Calculated properties

HfSn2F8 in C2/m, monoclinic / sX-LDA / computed minimum vertical band gap 4.795 eV
Ni5Pr in P6/mmm, hexagonal / MGGAC / magnetic moment 0.63 μ_B/atom
Ti3Ta4 in P6/mmm, hexagonal / r2SCAN meta-GGA / computed E_gap 0.00 eV
CoV2 in P-3m1, trigonal / PET-OMat-S (machine-learned potential) / bulk modulus K 177 GPa
Zn3MgSe3Te in R3m, rhombohedral / MACE-MPA-0 (machine-learned potential) / C44 16.96 GPa / Poisson's ratio (Voigt–Reuss–Hill average) 0.321 / polycrystalline longitudinal sound velocity 4.061 km/s / polycrystalline transverse sound velocity 2.088 km/s / θD from elastic constants 234.6 K
CdSe in R-3m, rhombohedral, cell parameters taken from CdTe / HSE06+D3 / computed minimum vertical band gap 1.614 eV / Voigt–Reuss–Hill shear modulus 6.07 GPa / Hill-averaged Young's modulus 14.71 GPa / C11 50.79 GPa / C12 17.33 GPa / C13 -2.20 GPa [experiment: unstrained CdSe (P63mc): shear modulus = 15.3 GPa, Young's modulus = 42.17 GPa (polycrystal, 295 K, from pulse-echo speeds of sound); unstrained CdSe (hexagonal, P63mc): band gap = 1.74 eV]
ordered As2Te1.5S1.5 in Cm, monoclinic, biaxially strained by +1.2% in the (001) plane / HSE06+D3 / computed E_gap 1.13 eV
Nb12O29 in C2/m / r2SCAN meta-GGA / computed E_gap 0.00 eV
MoWTiSe6 in P3m1, trigonal / rVV10 / V/N 21.7 Å³/atom
HgPb3S4 in P-43m, cubic / r2SCAN meta-GGA / crystal density 5.928 g/cm^3 / average nearest-neighbour interatomic distance 2.696 Å / unit-cell parameter a 6.433 Å / average of the 4 shortest interatomic distances from the Pb site 2.852 Å
Al3PO7 in R3m, rhombohedral / HSE06 hybrid DFT / computed E_gap 7.46 eV
Cu3La3Sb4 in I-43d, cubic, P = 2 GPa / DFT (PBEsol) / unit-cell parameter a 9.670 Å / crystal density 8.040 g/cm^3 / average nearest-neighbour interatomic distance 2.772 Å / d_min(Cu–first shell) 2.692 Å / maximum first-shell bond length around copper 2.961 Å / change in cell volume -2.364 % [experiment: Cu3La3Sb4 (I-43d) at ambient pressure: a = 9.83 Å]
Mn4AuAl5 in P4/mmm / DFT-LDA / density of states within about 0.2 eV of the Fermi energy 0.552 states/eV per atom / degree of spin polarisation around EF -36.78 % / maximum site-projected spin moment 2.066 Bohr magnetons / magnetocrystalline anisotropy energy (positive for an easy axis) 0.122 meV/atom / Ku 1.468 MJ/m³ / local orbital moment on the most magnetic species 0.049 Bohr magnetons
Bi2S2Se in R3m / DFT-LDA / computed minimum vertical band gap 0.257 eV
Ga5RuU in P4/mmm, tetragonal / DFT (PBEsol) (remark: not the ground state) / crystal density 9.327 g/cm^3 / average nearest-neighbour interatomic distance 2.639 Å / unit-cell parameter a 4.285 Å / lattice parameter c 6.669 Å / average of the 8 shortest interatomic distances from the Ru site 2.520 Å [experiment: c = 6.8 Å (HoGa5Co type)]
InLu3C in Pm-3m, cubic / PET-MAD-S 1.6 (machine-learned potential) (remark: without LO-TO splitting) / maximum zone-center phonon frequency (no LO-TO splitting) 421 cm-1
AuNaCaGeS4 in C2, monoclinic, biaxially strained by -3% in the (010) plane / DFT (PBEsol) / electron effective mass m* 0.52 mₑ
GaIn3TeSe2S in P2/m, monoclinic, applied [100]–[010] shear of +2.25% / HSE06+D3 / computed minimum vertical band gap 1.190 eV / E_strained − E_unstrained 1.146 meV/atom / shearing stress (τ) 0.553 GPa
Ni3Mg2Si Laves phase, -3% [0001] uniaxial strain / DFT (PBEsol) / V/N 12.7 Å³/atom
Ni2CoTa3Si3 in P3m1, trigonal / DFT (PBEsol) / ΔEf -0.17 eV atom⁻¹
Ni2In-type Mn2Sn in P63/mmc, spins alternating (11-20) planes / vdW-DF-C09 / density of states within about 0.4 eV of the Fermi energy 0.984 states/eV per atom / maximum site-projected spin moment 2.913 Bohr magnetons
HfSeCl2 in R3m, rhombohedral / MACE-MPA-0 (machine-learned potential) / V/N 21.0 Å³/atom
NiBaF6 in R-3m, rhombohedral, biaxially strained by +3% in the (0001) plane / HSE06 hybrid DFT / strain component in the direction normal to (0001) -1.390 %
InGaSSe in R3m, +0.8% biaxial strain in the (0001) plane / r²SCAN0 / computed E_gap 2.28 eV
MoTiW2Te8 in P3m1, trigonal / rev-vdW-DF2 / density of states within about 0.4 eV of the Fermi energy 0.311 states/eV per atom
MoWTi2C4 in C2/m, monoclinic / DFT (PBEsol) / bulk modulus K 323 GPa
AuScLu2O6 in P-1, triclinic / DFT (PBEsol) (remark: doubtful: two programs disagree under PBEsol) / median of the energy distribution of optical transitions 7.070 eV
Ag7Ir in Fm-3m, cubic / HSE06 hybrid DFT / V/N 17.0 Å³/atom
Pd2Mg2TeSeO12 in C2, monoclinic / DFT-LDA / hole effective mass mh* harmonically averaged over directions 2.534 mₑ
Co3Se2 in Cmcm / PET-OMat-S (machine-learned potential) / Voigt–Reuss–Hill shear modulus 71.06 GPa / Hill-averaged Young's modulus 179.9 GPa / Poisson's ratio (Voigt–Reuss–Hill average) 0.266 / polycrystalline longitudinal sound velocity 5.154 km/s / polycrystalline transverse sound velocity 2.911 km/s / θD from elastic constants 407.3 K
TiSn3S4Te4 in C2 / PET-MAD-S 1.6 (machine-learned potential) / V/N 27.7 Å³/atom
FeSi in Pm-3m, cubic / PET-OMat-S (machine-learned potential) / V/N 10.5 Å³/atom